tetragonal intermetallic LaScPt$_{2}$Zn in I$\bar{4}$m2, constrained to the SrScPt$_{2}$Zn lattice by DFT (r2SCAN) → mean distance to the nearest neighbour 2.791 Å, mean distance from the La site to its 16 nearest neighbours 3.461 Å
orthorhombic HfNbN$_{2}$ (hafnium niobium nitride) in Pmma by DFT (PBEsol) → energy of formation -1.55 eV per atom
Fr4AgAu3S4 in C2/m by DFT (r2SCAN) → density 6.650 g/cm³, mean distance to the nearest neighbour 2.762 Å, lattice constant a 16.04 Å, lattice constant b 7.224 Å, β of the conventional cell 123.2 °, mean distance from Ag to its 2 nearest neighbours 2.362 Å
Ti7NbC4 in R3m by DFT (PBEsol) → elastic constant C33 306.6 GPa, elastic constant C44 63.58 GPa, Poisson's ratio (Hill average) 0.291, longitudinal speed of sound in a polycrystal 6.976 km/s, transverse speed of sound in a polycrystal 3.790 km/s, elastic Debye temperature 533.7 K
PbGeTe4 in I422 by OFR2 → density of states within about 0.2 eV of the Fermi level 0.169 states/eV per atom
Mg2B in P-3m1 by hybrid DFT (HSE06) → calculated band gap 0.00 eV
cubic Co$_{2}$MnSb (cobalt manganese antimonide) in Fm$\bar{3}$m, constrained to the Co$_{2}$MnGa lattice by r²SCAN+rVV10 → net moment 1.50 μB per atom
rhombohedral AlBP$_{2}$ in R3m by DFT (PBEsol) → lowest optical phonon at the zone centre (negative if imaginary) 129.8 cm⁻¹, mean electronic relative permittivity 9.943, long-wavelength refractive index (mean over directions) 3.153
Ti3SeS5 in R3 by rev-vdW-DF2 → density of states within about 0.2 eV of the Fermi level 0.185 states/eV per atom
tetragonal PtSi (platinum silicide) in P4/nmm by DFT (r2SCAN) → volume 14.5 Å³ per atom [expt.: PtSi (Pnma): volume 14.79 Å³/atom (diffraction)]
tetragonal intermetallic Al$_{3}$Sc$_{2}$Au$_{2}$Zn in P$\bar{4}$m2 by DFT (PBEsol) → energy of formation -0.51 eV per atom
tetragonal Hg$_{3}$Zn$_{4}$S$_{7}$ (mercury zinc sulfide) in I$\bar{4}$m2 by DFT (PBEsol) → lowest optical phonon at the zone centre (negative if imaginary) 13.50 cm⁻¹, mean lattice thermal conductivity at 300 K 3.064 W/(m K), lattice thermal conductivity across the c axis at 300 K 3.830 W/(m K), mean lattice thermal conductivity at 300 K with a single isotope of each element 3.135 W/(m K)